Calculated properties

| Crystal | Space group | Case | Method | Remark | Result | experimental value |
|---|---|---|---|---|---|---|
| monoclinic SiCO$_4$ | P2$_1$, #4 | - | r²SCAN | - | calculated density 2.718 g/cm^3; average nearest-neighbor distance 1.413 Å; a 4.357 Å; b 7.450 Å; lattice parameter c 4.481 Å; β (conventional cell) 119.0 deg | - |
| cubic NaAg$_3$Cl$_4$ | P$\bar{4}$3m, #215 | - | GGA-PBE | - | average electron effective mass 0.38 m₀ | - |
| zinc-blende GaAs | - | - | GGA-PBEsol | - | K$_0$ 70 GPa | bulk modulus 76.9 GPa |
| rhombohedral In$_2$GaAl$_2$N$_5$ | R3m, #160 | - | PET-OMat-S (machine-learned potential) | without LO-TO splitting | ω$_{max}$(Γ) 789 cm^-1 | - |
| hexagonal WS$_2$ | P6$_3$/mmc, #194 | biaxial ε$_∥$ = +1.5%, (0001) plane | LDA (VWN) | - | calculated energy band gap 0.80 eV | WS2 (layered van der Waals crystal, P63/mmc): band gap 1.4 eV (300 K, ionic liquid-gated ambipolar transistor transfer curves) |
| NiWO4 | P2/c | -1.2% uniaxial strain along [001] | mBJ | - | net spin moment 0.33 μB per atom | - |
| monoclinic PtPd$_2$CoSi$_4$ | Pm, #6 | - | GGA-PBE | - | density of states within about 0.2 eV of the Fermi energy 0.245 states/eV per atom | - |
| trigonal TiSiC$_2$ | P3m1, #156 | - | HSE06 | - | calculated minimum direct band gap 1.656 eV | - |